Computed values

[PBEsol] AgS4Br (I4_1/a): volume = 25.1 Å³ per atom
[PBE] InGaAlP3 (P3m1): volume = 23.0 Å³ per atom
[LDA] YHF (F-43m): volume = 12.3 Å³ per atom
[EAM (force field)] Mo6PtAl (Pm-3), under biaxial strain of +1.6% in the (110) plane: volume = 16.5 Å³ per atom
[rigid-ion Morse (force field)] TiGeO4 (P-42_1m), under biaxial strain of -0.75% in the (001) plane: volume = 9.8 Å³ per atom
[RPBE] cubic barium zirconate (Pm-3m): volume = 15.5 Å³ per atom; vs expt.: volume 14.73 Å³/atom (diffraction)
[optB88-vdW] L10 AgAu (P4/mmm): volume = 17.7 Å³ per atom
[rigid-ion Morse (force field)] ScAlO3 perovskite (Pnma), +1.2% biaxial strain in the (001) plane: volume = 9.6 Å³ per atom; vs expt.: unstrained ScAlO3 (Pnma): volume 9.30 Å³/atom (283 K, diffraction)